First-principles data

r2SCAN+D3(BJ) gives LiInO2 (space group I-42d, no. 122) a computed VBM–CBM gap of 2.12 eV. In the lab, LiInO2 (tetragonal, I41/amd) shows a band gap of 4.0 eV (powder, UV-vis diffuse reflectance).
BLYP gives ScZrRuPt (space group F-43m, no. 216) ((001) biaxial strain, ε = +2%) a computed VBM–CBM gap of 0.00 eV.